Calculated properties

barium lanthanum oxide BaLa$_{2}$O$_{4}$ (space group Cmcm), +0.75% uniaxial strain along [100] / HSE06 / calculated lowest direct bandgap 3.937 eV
C$_{18}$H$_{10}$Cl$_{2}$O$_{2}$S$_{2}$ (space group P$\bar{1}$), at 2 GPa / LDA / calculated lowest direct bandgap 1.161 eV [measured: C18H10Cl2O2S2 (P-1) at ambient pressure: optical gap = 2.08 eV (295 K, optical spectroscopy)]
C$_{24}$H$_{15}$F$_{6}$O$_{8}$PS$_{8}$ (space group P$\bar{1}$) / optB86b-vdW / calculated lowest direct bandgap 0.170 eV
strontium zirconium fluoride SrZrF$_{6}$ (space group Fm$\bar{3}$m), on the lattice of SrTiF6 / HSE06 / calculated lowest direct bandgap 9.612 eV
Li$_{5}$HCl$_{4}$ (space group I4/mmm), +2% uniaxial strain along [110] / HSE06 / calculated lowest direct bandgap 5.813 eV / strain energy per atom 0.728 meV/atom / uniaxial stress (tension positive) 0.776 GPa
rubidium lithium lead fluoride RbLiPbF$_{6}$ (space group P312) / optB86b-vdW / calculated lowest direct bandgap 3.952 eV
MgCdZnHgSe$_{4}$ (space group Pmm2) / SCAN+rVV10 / calculated lowest direct bandgap 0.883 eV
Al$_{2}$B$_{2}$P$_{3}$N (space group P3m1) / HSE06 (remark: doubtful) / calculated lowest direct bandgap 0.308 eV
AlBN2 (space group P-6m2) / QSGW / calculated lowest direct bandgap 5.373 eV
magnesium gallium phosphide Mg$_{3}$Ga$_{2}$P$_{4}$ (space group C2/c), at 6 GPa / evGW0@r²SCAN / calculated lowest direct bandgap 1.785 eV
C20H14N2 (space group P-1) / r²SCAN+D3(BJ)-ATM / calculated lowest direct bandgap 2.333 eV
magnesium gallium tin nitride MgGa$_{2}$SnN$_{4}$ (space group Pmm2) / HSE06 / calculated lowest direct bandgap 1.890 eV
Cs$_{2}$Rb$_{2}$AgAuP$_{2}$ (space group C2) / DD-PBE0 / calculated lowest direct bandgap 1.780 eV
orthorhombic perovskite MgGeO$_{3}$ / SCAN / calculated lowest direct bandgap 3.893 eV [measured: MgGeO3 (Pbca): optical gap = 5.68 eV (polycrystal, 295 K, diffuse reflectance)]
MgZnGeSiAs4 (space group I-4) / r²SCANh / calculated lowest direct bandgap 1.806 eV
In$_{3}$AlSbP$_{2}$As (space group Ima2), +2% biaxial strain in the (001) plane, other dimensions held / PBE0 / calculated lowest direct bandgap 1.268 eV
mercury cadmium selenide HgCd$_{4}$Se$_{5}$ (space group I$\bar{4}$) / evGW0@r²SCAN / calculated lowest direct bandgap 1.068 eV
Hf4ZrS10 (space group C2/m) / evGW0@r²SCAN / calculated lowest direct bandgap 2.067 eV
Bi$_{2}$TeI (space group R$\bar{3}$m), -2.4% biaxial strain in the (0001) plane, other dimensions held / r²SCAN+D3(BJ) / calculated lowest direct bandgap 0.214 eV
ZrSe$_{2}$O$_{6}$ (space group P$\bar{3}$m1) / LDA / calculated lowest direct bandgap 3.994 eV
HgBrI (space group Cmc21) / DD-RSH-CAM / calculated lowest direct bandgap 4.217 eV / median photon energy hν for optical transitions 7.861 eV [measured: HgBrI (alloy, Cmc21): band gap = 2.7 eV (approximate absorption edge from UV-vis diffuse reflectance)]
Ca$_{2}$Al$_{2}$Se$_{3}$Te$_{2}$ (space group P$\bar{3}$m1) / LDA (VWN) / calculated lowest direct bandgap 1.555 eV
hafnium zirconium palladium sulfide HfZrPdS$_{6}$ (space group P1), +2% biaxial strain in the (010) plane, other dimensions held / HSE06+D3 / calculated lowest direct bandgap 1.786 eV / strain energy per atom 9.261 meV/atom / mean in-plane normal stress in the tension-positive convention 3.519 GPa
Te₂BiAsCl₂ (space group Cm) / LDA / calculated lowest direct bandgap 0.870 eV
Sr5B3O9F (space group Cm) / HSE06 / calculated lowest direct bandgap 5.537 eV
Ag$_{3}$AsO$_{4}$ (space group P$\bar{4}$3n) / HSE06 (remark: doubtful) / calculated lowest direct bandgap 1.339 eV [measured: optical gap = 1.55 eV (from a Tauc plot for direct transitions, at an unstated temperature, by diffuse reflectance, on a powder)]
C$_{4}$H$_{9}$PO$_{4}$S (space group Pc), +3% uniaxial strain along [001], other dimensions held / HSE06+D3(BJ) / calculated lowest direct bandgap 5.479 eV / hole effective mass (harmonic mean over directions) 1.857 m_e
Pb3Si3N8 (space group P-6) / HSE06 / calculated lowest direct bandgap 1.317 eV
Pb$_{3}$Hg$_{3}$S$_{2}$Se$_{4}$ (space group Cm) / mBJ / calculated lowest direct bandgap 1.289 eV
α-quartz SiO$_{2}$ (space group P3$_{2}$21) / GLLB-SC / calculated lowest direct bandgap 10.19 eV [measured: SiO2 (P42/mnm): optical gap = 8.75 eV (single crystal, 290 K, optical absorption threshold)]
Ba$_{3}$CaAg$_{4}$Se$_{2}$Te$_{2}$F$_{4}$ (space group I4mm), +1.6% biaxial strain in the (001) plane / r²SCAN0 / calculated lowest direct bandgap 2.855 eV
Xe (space group P63/mmc), at 3 GPa / HSEsol / calculated lowest direct bandgap 7.386 eV / hole effective mass (harmonic mean over directions) 0.964 m_e [measured: Xe (Fm-3m) at ambient pressure: band gap = 9.33 eV (limit of the j=3/2 exciton series)]